First-principles data

compound & symmetry & case & functional & remark & result & measured \\
\hline
ordered Mg$_{0.25}$Zn$_{0.75}$O & P3m1, no. 156 & (0001) plane strained biaxially by +2% & PW91 & - & computed smallest direct gap 1.260 eV & Mg0.25Zn0.75O (alloy, P63mc): band gap 3.83 eV (film, optical absorption) \\
CuCl2 & P4/mmm & - & PBE+D3(BJ) & - & mean Fermi velocity 4.176 10⁵ m/s; energy relative to the P21/c structure 202.7 meV/atom & - \\
YScB$_{2}$O$_{6}$ & R-3, no. 148 & (0001) plane strained biaxially by +2% & PBE & - & electron effective mass 1.72 electron masses & - \\
Si5Ge7P16 & P1 & - & HSE06@PBE & - & computed smallest direct gap 0.918 eV & - \\
HfZrSnSe$_{6}$ & - & 2D slab, ε$_{biax}$ = +3% in plane & LDA & - & computed smallest direct gap 0.824 eV & - \\
Nb$_{3}$ZrO$_{8}$ & Cmmm, no. 65 & - & PBEsol & doubtful: the average over energy may be far from the value at the Fermi level itself, and can even change the other way & density of states within about 0.4 eV of the Fermi level 0.821 states/eV per atom & - \\
Fe3Ir2Co3Ga2 & P4mm & - & LDA & - & magnetic moment 1.35 μB per atom & - \\
ordered Na$_{0.4}$Li$_{0.6}$F & I4/mmm, no. 139 & (001) plane strained biaxially by +3% & PET-MAD-S 1.6 (machine-learned potential) & - & volume 10.4 Å³ per atom & - \\
Na$_{2}$HgSiO$_{4}$ & C222$_{1}$, no. 20 & - & MACE-MPA-0 (machine-learned potential) & - & lowest optical phonon at the zone centre (negative if imaginary) 33.78 cm⁻¹ & - \\
ordered WS$_{1.5}$Se$_{0.5}$ & - & 2D slab, uniaxially strained by +1% along a shortest lattice vector & vdW-DF-cx & doubtful & electron affinity 3.65 eV & - \\
MgZn$_{2}$O$_{3}$ & P3m1, no. 156 & - & mBJ & - & electron effective mass 0.42 electron masses & - \\
In2GaAs2Sb & P-3m1 & -2.4% biaxial strain in the (0001) plane, other dimensions held & PBE & - & density of states within about 0.2 eV of the Fermi level 0.459 states/eV per atom; mean in-plane stress, positive in tension -3.334 GPa & - \\
ordered Hg$_{0.25}$Zn$_{0.75}$Se$_{0.5}$Te$_{0.5}$ & P3m1, no. 156 & (0001) plane strained biaxially by -1.5% & Stillinger-Weber (force field) & - & energy relative to the unstrained cell 4.482 meV/atom; mean in-plane stress, positive in tension -1.891 GPa & - \\
zinc silicon nitride & P3m1, no. 156 & - & PBE+D3(BJ) & - & elastic Debye temperature 669.2 K & - \\
Sc2TaVO8 & I-4 & - & r2SCAN+D3(BJ) & - & computed smallest direct gap 2.874 eV & - \\
elemental selenium & Pm-3m, no. 221 & - & PBE+D4+SOC & doubtful: it includes the strain energy of another functional's geometry & energy relative to the P3121 structure 101.1 meV/atom & - \\